Calculated properties

formula; space group; case; method; remark; result; experimental value
SiGe; C2/m; -; PBE0@PBE; -; calculated band gap E_g 1.67 eV; Si0.5Ge0.5 (alloy, amorphous): optical gap 1.45 eV (film, hydrogenated a-Si,Ge:H, about 50 at.% Ge, glow discharge, Tauc plot)
AuGa2; Fm-3m, #225; (111) surface, film 14.1 angstroms in thickness; DFT (r2SCAN); doubtful: it includes the strain energy of another functional's geometry; E_surf 0.75 J/m^2; -
Hf2WTi2C5; R3m, #160; -; DFT (PBEsol); -; "cell parameter a 3.132 Å; c lattice constant 38.37 Å"; -
epsilon-GaTe; -; ultrathin sheet, 1L; rev-vdW-DF2; -; electron affinity (EA) 4.05 eV; -
Ta3B4; Immm; (010) surface, 6.5 Å film; DFT (PBEsol); -; "average nearest-neighbor distance 2.019 Å; vertical distance between the film's topmost and bottommost nuclei 4.938 Å; shortest interatomic distance 1.755 Å"; -
LaZnSbO; P4/nmm, #129; (100) surface, film 4.2 angstroms in thickness; DFT (PBE); -; E_surf 0.53 J/m^2; -
Heusler MnRh2Ge; Fm-3m, #225; (110) surface, film 4.3 angstroms in thickness; DFT (PBEsol); -; magnetic moment per atom 1.12 μB per atom; -
ZrTiSi2; Pmn21, #31; (010) surface, film 6.7 angstroms in thickness; DFT (PBE); -; vacuum work function 2.67 eV; -
L10 NiFe; -; (101) surface, film 8.2 angstroms in thickness; PET-OMat-S (machine-learned potential); -; E_surf 2.15 J/m^2; -
CuSbS2; Pmn21; -; DFT (PBEsol); -; V/N 20.2 A^3/atom; CuSbS2 (Pnma): volume 20.69 Å³/atom (diffraction)
PdTa2S3Se3; Cm, #8; ultrathin sheet, 1L; PBE+D3(BJ); -; electronic density of states near the Fermi level (within about 0.2 eV) 0.150 states/eV per atom; -
GeAs; P4/mmm, #123; -; DFT (PBE); -; calculated band gap E_g 0.00 eV; GeAs (monoclinic layered, C2/m): band gap 0.8 eV (single crystal, 77 K, scanning tunnelling spectroscopy)
ZnSiAsSb; R3m, #160; (11-20) surface, film 8.2 angstroms in thickness; DFT (PBE); -; calculated band gap E_g 0.40 eV; -
L10 CoPt; P4/mmm, #123; -; DFT (PBEsol); -; "electronic density of states near the Fermi level (within about 0.2 eV) 1.092 states/eV per atom; mean carrier speed at the Fermi energy 3.837 10⁵ m/s; spin polarization near the Fermi level -62.70 %; maximum spin magnetic moment on a single atom 1.828 μ_B"; ordered moment 1.7 μB (for Co, on a powder)
MnS; I-4m2; Bi substituting for Mn, 1 in 16; optB86b-vdW+U; -; "M_tot per cell 4 μ_B; maximum spin magnetic moment on a single atom 4.461 μ_B"; -
Mg2Hg2ZnTe5; Cm, #8; -; DFT (r2SCAN); -; calculated min. direct gap 1.163 eV; -